Calculated properties

Mn2Pd5Cu in I4/mmm was studied in MACE-MPA-0 (machine-learned potential), where its volume equals 15.0 Å³ per atom. Within PET-OMAD-S (machine-learned potential), BaPdGa6 in P4/mmm (-1% biaxial strain in the (001) plane) is found to have a volume of 19.6 Å³ per atom. Within DFT (PBEsol), Cu2GeAs2 in I-42d is found to have a volume of 18.3 Å³ per atom. Zn6STe5 in P3m1 (+1.5% biaxial strain in the (10-10) plane) was studied in Stillinger-Weber (force field), where its volume equals 27.2 Å³ per atom. Pt2ZnIn2 in P-3m1 (at 8 GPa) was studied in PET-MAD-S 1.6 (machine-learned potential), where its volume equals 17.5 Å³ per atom. Within MACE-MPA-0 (machine-learned potential), CuZn2P2O8 in P-1 (-3.6% biaxial strain in the (100) plane) is found to have a volume of 11.2 Å³ per atom. C24H16F4I2N2 in P-1 (+2.4% uniaxial strain along [010]) was studied in PET-OMat-S+D3(BJ) (machine-learned potential) (remark: doubtful: it relaxed to a cell whose proportions differ from the given one's by over 8%), where its volume equals 11.5 Å³ per atom. Measurements on unstrained C24H16F4I2N2 (P-1) find a volume of 11.66 Å³/atom (173 K, diffraction). NiPtCo6 in P4/nmm was studied in EAM (force field), where its volume equals 11.5 Å³ per atom.